- Al₂BaP₂ in P6₃/mmc, (112̄0) surface plane, thickness t = 4.0 Å: PBE avg. NN distance rNN 2.478 angstrom, slab thickness d between the centres of the outermost atoms 2.758 angstrom, separation of the closest pair of atoms 2.313 angstrom
- Bi₂Mg₂Ca in P3̄m1: PBEsol atomic volume 29.5 Å^3/atom [measured: volume = 29.76 Å³/atom (diffraction)]